Simulation summary

* Cs2PbO3 (space group Cmcm, orthorhombic), neutral O vacancy (V_O) (3-fold site), 36-atom cell: DFT-LDA theoretical largest spacing between adjacent energy levels near the Fermi level 1.419 eV, theoretical energy separation between the highest filled and lowest empty states 1.419 eV
* ScAl5N6 (space group C2/m): r²SCAN theoretical largest spacing between adjacent energy levels near the Fermi level 3.111 eV, theoretical energy separation between the highest filled and lowest empty states 3.111 eV
* InGa2Al3N6 (space group P3m1, trigonal): HSE theoretical largest spacing between adjacent energy levels near the Fermi level 2.175 eV, theoretical energy separation between the highest filled and lowest empty states 2.175 eV
* SnSi5C6 (space group P3m1, trigonal): PBE0 (remark: doubtful: the step to a band edge, which was taken from another method's bands, may not hold here) theoretical largest spacing between adjacent energy levels near the Fermi level 1.897 eV, theoretical energy separation between the highest filled and lowest empty states 1.897 eV
* β-trisilicon tetranitride, Ge-for-N substitution (Ge_N) (site 1 of 2), 1 in 16: PBE0 (remark: doubtful) theoretical largest spacing between adjacent energy levels near the Fermi level 1.931 eV, total spin magnetic moment of the cell 0.000 μ_B, largest atomic spin magnetic moment 0.000 μ_B [experiment: undoped Si3N4 (amorphous): band gap 5.0 eV (298 K)]
* MoS2 (molybdenum(IV) sulfide), neutral S vacancy (V_S) in a sheet, under -2.4% of biaxial strain in its plane, 36-atom cell: GFN1-xTB (tight binding) theoretical largest spacing between adjacent energy levels near the Fermi level 1.200 eV, theoretical energy separation between the highest filled and lowest empty states 1.200 eV
* MgTiO3 (space group P-1), neutral Mg interstitial, 30-atom cell: GGA-PBEsol (remark: doubtful: it relaxed to a cell whose proportions differ from the given one's by over 8%) theoretical largest spacing between adjacent energy levels near the Fermi level 3.694 eV, theoretical energy separation between the highest filled and lowest empty states 0.000 eV [experiment: undoped MgTiO3 (geikielite, R-3): band gap 3.7 eV]
* HgZnS2 (space group R3m, rhombohedral), neutral S vacancy (V_S) (next to 3 Hg and 1 Zn), 28-atom cell: HSE theoretical largest spacing between adjacent energy levels near the Fermi level 2.362 eV, theoretical energy separation between the highest filled and lowest empty states 2.362 eV
* W4Se5Te3 (space group Pm, monoclinic), neutral Te vacancy (V_Te) (site 2 of 3), 24-atom cell: HSE06@PBE theoretical largest spacing between adjacent energy levels near the Fermi level 0.946 eV, theoretical energy separation between the highest filled and lowest empty states 0.946 eV
* CsIO3 (caesium iodate) (space group R3m, rhombohedral), neutral O interstitial (O_i), 35-atom cell: HSE theoretical largest spacing between adjacent energy levels near the Fermi level 3.707 eV, theoretical energy separation between the highest filled and lowest empty states 3.707 eV [experiment: undoped CsIO3 (R3m): band gap 4.2 eV (powder)]
* ZnS (space group I-4m2), under -1.2% of biaxial strain in the (001) plane: r²SCAN theoretical largest spacing between adjacent energy levels near the Fermi level 2.568 eV, theoretical energy separation between the highest filled and lowest empty states 2.568 eV [experiment: unstrained ZnS (phase not stated): band gap 3.6 eV (300 K)]
* Ag2GeS3 (space group Cm, monoclinic), neutral S vacancy (V_S) (next to 1 Ge), 36-atom cell: HSE06@PBE theoretical largest spacing between adjacent energy levels near the Fermi level 2.003 eV, theoretical energy separation between the highest filled and lowest empty states 2.003 eV [experiment: undoped Ag2GeS3 (Cmc21): band gap 1.98 eV (optical absorption edge)]
* MgZn3O4 (space group Cm), neutral O vacancy (site 4 of 8), 32-atom cell: r²SCAN theoretical largest spacing between adjacent energy levels near the Fermi level 1.571 eV, theoretical energy separation between the highest filled and lowest empty states 1.571 eV [experiment: MgZn3O4 (alloy, P63mc): band gap 3.83 eV (film, optical absorption)]
* SnSiC2 (space group P3m1): HSE06@PBE theoretical largest spacing between adjacent energy levels near the Fermi level 2.006 eV, theoretical energy separation between the highest filled and lowest empty states 2.006 eV
* InGa3Se3S (space group P3m1): PBE+D3(BJ) theoretical largest spacing between adjacent energy levels near the Fermi level 0.779 eV, theoretical energy separation between the highest filled and lowest empty states 0.779 eV
* ScGaAl2O6 (space group R3), In substituting for Ga, 1 in 4: GGA-PBE theoretical largest spacing between adjacent energy levels near the Fermi level 4.325 eV, theoretical energy separation between the highest filled and lowest empty states 4.325 eV
* InAl3P4 (space group I-42m, tetragonal), neutral antisite In on the Al sublattice (In_Al) (site 2 of 2), 32-atom cell: GGA-PBE theoretical largest spacing between adjacent energy levels near the Fermi level 1.626 eV, theoretical energy separation between the highest filled and lowest empty states 1.626 eV
* NaH2AlCO5 (space group Imma), P substituting for O (site 2 of 3), 1 in 20: PBE+D3(BJ) theoretical largest spacing between adjacent energy levels near the Fermi level 2.475 eV, theoretical energy separation between the highest filled and lowest empty states 0.680 eV
* CdZnSi2O6 (space group R3, rhombohedral), neutral Si vacancy (V_Si) (site 2 of 2), 40-atom cell: GGA-PBE theoretical largest spacing between adjacent energy levels near the Fermi level 2.558 eV, theoretical energy separation between the highest filled and lowest empty states 0.000 eV
* Ga3AlP4 (space group Amm2, orthorhombic), In-for-Ga substitution (In_Ga) (site 2 of 2), 1 in 12: HSE06@PBE theoretical largest spacing between adjacent energy levels near the Fermi level 2.194 eV, theoretical energy separation between the highest filled and lowest empty states 2.194 eV
* W2Se3Te (space group P3m1, trigonal): GGA-PBEsol theoretical largest spacing between adjacent energy levels near the Fermi level 0.696 eV, theoretical energy separation between the highest filled and lowest empty states 0.696 eV
* WS2 (tungsten disulphide), neutral S vacancy (V_S) in a sheet, 36-atom cell: GGA-PBEsol theoretical largest spacing between adjacent energy levels near the Fermi level 1.299 eV, theoretical energy separation between the highest filled and lowest empty states 1.299 eV
* MgZnSnSe4 (space group I-4, tetragonal), Na-for-Mg substitution (Na_Mg), 1 in 5: GGA-PBEsol theoretical largest spacing between adjacent energy levels near the Fermi level 1.181 eV, theoretical energy separation between the highest filled and lowest empty states 0.000 eV
* Pb3ZrTi2O9 (space group Cm, monoclinic): r2SCAN+rVV10 theoretical largest spacing between adjacent energy levels near the Fermi level 2.524 eV, theoretical energy separation between the highest filled and lowest empty states 2.524 eV
* Ag5PS4Cl2 (space group Amm2), Si substituting for P, 1 in 4: GGA-PBE theoretical largest spacing between adjacent energy levels near the Fermi level 1.416 eV, theoretical energy separation between the highest filled and lowest empty states 0.000 eV [experiment: undoped Ag5PS4Cl2 (Amm2): optical gap 2.71 eV (at room temperature, by diffuse reflectance)]
* monoclinic hafnium dioxide, Zr-for-Hf substitution (Zr_Hf), 1 in 8: HSE06@PBE theoretical largest spacing between adjacent energy levels near the Fermi level 5.765 eV, theoretical energy separation between the highest filled and lowest empty states 5.765 eV [experiment: undoped HfO2 (monoclinic, P21/c): band gap 5.8 eV]
* WMoSe4 (space group P-6m2, hexagonal): optB88-vdW theoretical largest spacing between adjacent energy levels near the Fermi level 0.910 eV, theoretical energy separation between the highest filled and lowest empty states 0.910 eV [experiment: Mo0.5W0.5Se2 (monolayer, P63/mmc): optical gap 1.65 eV (monolayer, 12 K, photoluminescence)]
* SnSiO4 (space group C2221, orthorhombic), Ga-for-Sn substitution (Ga_Sn), 1 in 4: HSE theoretical largest spacing between adjacent energy levels near the Fermi level 4.261 eV, theoretical energy separation between the highest filled and lowest empty states 0.334 eV, total spin magnetic moment of the cell 1 μ_B, largest atomic spin magnetic moment 0.186 μ_B
* zinc-blende gallium(III) arsenide (space group F-43m, cubic): GGA-PBE theoretical largest spacing between adjacent energy levels near the Fermi level 0.377 eV, theoretical energy separation between the highest filled and lowest empty states 0.377 eV [experiment: band gap 1.42 eV (zincblende, 300 K, spectroscopic ellipsometry)]
* MgCdSSe (space group Pmm2, orthorhombic), neutral antisite S on the Se sublattice (S_Se) (site 1 of 3), 24-atom cell: GGA-PBEsol theoretical largest spacing between adjacent energy levels near the Fermi level 1.553 eV, theoretical energy separation between the highest filled and lowest empty states 1.553 eV
* MgZn3S4 (space group P3m1, trigonal): GGA-PBEsol theoretical largest spacing between adjacent energy levels near the Fermi level 1.958 eV, theoretical energy separation between the highest filled and lowest empty states 1.958 eV [experiment: Zn0.75Mg0.25S (alloy, P63mc): band gap 3.95 eV (film, 300 K, optical transmission)]
* InGa2AlO6 (space group R3): PBE0@PBE theoretical largest spacing between adjacent energy levels near the Fermi level 4.731 eV, theoretical energy separation between the highest filled and lowest empty states 4.731 eV